Calculated properties

BEEF-vdW predicts that T′-neodymium cuprate (I4/mmm) has a cell parameter a of 4.001 Å and a unit-cell edge length c of 12.372 Å. Experiment gives it a = 3.941, c = 12.163 Å (Nd2CuO4 type (T')). B3LYP predicts that Tb3Fe5O12 (Ia-3d) has a cell parameter a of 12.505 Å. Experimentally, it has a = 12.436 Å (garnet, 298 K). BLYP gives B20 cobalt monosilicide (P213) a cell parameter a of 4.503 Å. Experimentally, it has a = 4.447 Å (FeSi type (B20), X-ray diffraction). PBE predicts that trititanic acid (Ti3O5(OH)2) (C2/m) has a cell parameter a of 16.340 Å, a b-axis length of 3.762 Å, a unit-cell edge length c of 9.528 Å and an interaxial angle β of 99.66 degrees. PBE predicts that BaLa2In2S7 (Pbam) has a cell parameter a of 11.718 Å, a b-axis length of 12.540 Å and a unit-cell edge length c of 4.094 Å. PBE0 predicts that Sn4As3 (R-3m) has a cell parameter a of 4.091 Å and a unit-cell edge length c of 37.147 Å. Experimentally, it has a = 4.087, c = 36.045 Å (X-ray diffraction). vdW-DF2 gives CsCl-type RhGa a cell parameter a of 3.136 Å. In the lab, RhGa (Pm-3m) shows a = 3.006 Å (B2). revTPSS predicts that Na2CdGe2Se6 (Cc) has a cell parameter a of 7.712 Å, a b-axis length of 13.317 Å, a unit-cell edge length c of 12.199 Å and an interaxial angle β of 98.97 degrees. LDA gives SbO2 (Pna21) a cell parameter a of 5.415 Å, a b-axis length of 4.790 Å and a unit-cell edge length c of 11.676 Å. Measurements on SbO2 (Pna21) find a = 5.436, b = 4.81, c = 11.76 Å (diffraction, on the paper's own axes). r²SCAN+D3 gives AuCu3-type LuPd3 a cell parameter a of 4.024 Å. In experiments on LuPd3 (Pm-3m), a = 4.029 Å (diffraction). rVV10 predicts that K3NaSn3Se8 (P4/nbm) has a cell parameter a of 8.170 Å and a unit-cell edge length c of 13.885 Å. vdW-DF-cx gives orthorhombic holmium cobaltite a cell parameter a of 5.443 Å, a b-axis length of 7.298 Å and a unit-cell edge length c of 5.053 Å. In experiments on HoCoO3 (Pnma), a = 5.416, b = 7.375, c = 5.144 Å (diffraction, on the paper's own axes). rev-vdW-DF2 predicts that face-centered cubic aluminum has a cell parameter a of 4.037 Å. Measurements on Al (Fm-3m) find a = 4.04 Å (fcc, 298 K). rVV10 gives PrPt (Pnma) a cell parameter a of 7.479 Å, a b-axis length of 4.685 Å and a unit-cell edge length c of 5.832 Å. revTPSS predicts that rutile nickel(II) fluoride has a cell parameter a of 4.677 Å and a unit-cell edge length c of 3.073 Å. Experimentally, it has a = 4.651, c = 3.084 Å (tetragonal). r²SCAN+rVV10 gives Be4Si2O7(OH)2 (Cmc21) a cell parameter a of 8.665 Å, a b-axis length of 15.103 Å and a unit-cell edge length c of 4.548 Å. Experimentally, it has a = 8.713, b = 15.268, c = 4.568 Å (diffraction, on the paper's own axes). rev-vdW-DF2 gives calcite-type gallium borate a cell parameter a of 4.612 Å and a unit-cell edge length c of 14.271 Å. Experiment gives it a = 4.571, c = 14.192 Å (single crystal, 293 K, single-crystal X-ray diffraction). HSE06 gives orthorhombic lanthanum scandate a cell parameter a of 5.786 Å, a b-axis length of 8.079 Å and a unit-cell edge length c of 5.654 Å. As measured, it has a = 5.791, b = 8.095, c = 5.68 Å (diffraction, on the paper's own axes). LAK gives Ag3PO4 (P-43n) a cell parameter a of 6.114 Å. In experiments on it, a = 6.004 Å (diffraction structure determination). rVV10 gives filled skutterudite PrFe4P12 a cell parameter a of 7.909 Å. Measurements on it find a = 7.815 Å (X-ray diffraction). BLYP gives Pt2B (P63/mmc) a cell parameter a of 3.020 Å and a unit-cell edge length c of 10.487 Å. HSE06+D3 predicts that alpha-ferrous orthosilicate (remark: D3 may have made this false) has a cell parameter a of 10.365 Å, a b-axis length of 6.044 Å and a unit-cell edge length c of 4.795 Å. Experiment gives it a = 10.448, b = 6.076, c = 4.814 Å (77 K, diffraction, on the paper's own axes). LAK predicts that hcp thallium metal has a cell parameter a of 3.736 Å and a unit-cell edge length c of 5.903 Å. Measurements on it find a = 3.456, c = 5.525 Å (α, hexagonal). PBE0 predicts that X2 phase YSO has a cell parameter a of 14.402 Å, a b-axis length of 6.756 Å, a unit-cell edge length c of 10.440 Å and an interaxial angle β of 122.15 degrees. When it is measured, a = 14.406, b = 6.728, c = 10.421 Å (diffraction, on the paper's own axes).